Calculated properties

In experiments on bulk NbDyO4 (monoclinic fergusonite, C2/c), the band gap is 4.9 eV (powder, 300 K, diffuse reflectance). Calculations on a (0 1 0) slab of NbDyO4 (space group C2/c, No. 15) (10.9 Å film) with HSE06 (remark: doubtful: the k-points may have missed a band edge, or a crossing of bands) yield a calculated band gap of 4.96 eV.
With PBEsol, we obtain for a (10-10) slab of CoFeSi (space group P-62m, No. 189) (15.2 Å film) a calculated band gap of 0.00 eV.
With SG4, we obtain for BiCa (space group P63/mmc, No. 194) a calculated band gap of 0.00 eV.
Calculations on Bi2Sr3 (space group R-3c, No. 167) with r2SCAN yield a calculated band gap of 0.97 eV.
With HSE06, we obtain for MgNi2Al (space group Fm-3m) a calculated band gap of 0.00 eV.
Calculations on the (010) surface of Sr3Ir2Ga4 (space group C2/m) (6.7 Å film) with HSE06 yield a calculated band gap of 0.00 eV.
With HSE06, we obtain for Sn2Pd4Ca3 (space group C2/m, No. 12) a calculated band gap of 0.00 eV.
With HSE12s, we obtain for a (1 0 0) slab of Au6Zr2Sc (space group C2/m, No. 12) (6.5 Å film) a calculated band gap of 0.00 eV.
With LDA, we obtain for a (0 0 1) slab of NiCaSi2 (space group Cmcm, No. 63) (5.8 Å film) a calculated band gap of 0.00 eV.
With HISS+SOC, we obtain for a (100) slab of InZrSc (about 8 Å thick, with Tl for the outermost In) a calculated band gap of 0.00 eV.
Calculations on a (11-20) slab of IrSb (space group P63/mmc, No. 194) (12.0 Å film) with HSE06 yield a calculated band gap of 0.00 eV.
Calculations on a (0 1 0) slab of Ga3NPAs (space group Imm2, No. 44) (3.7 Å film) with AM05 yield a calculated band gap of 0.58 eV.
With HSE06, we obtain for HgTlLiTe2 (space group C2/m, No. 12) a calculated band gap of 1.27 eV.
In the lab, MoWS2Se2 (alloy, P63/mmc) shows an optical gap of 1.74 eV (nanostructure, UV-Vis absorbance). With HSE06+D3, we obtain for MoWS2Se2 (space group C2/m, No. 12) a calculated band gap of 1.49 eV.
Calculations on CdPb4S5 (space group Immm, No. 71) with r2SCAN yield a calculated band gap of 0.86 eV.
With rev-vdW-DF2, we obtain for InGa3Se2S2 (space group Cm, No. 8) a calculated band gap of 0.81 eV.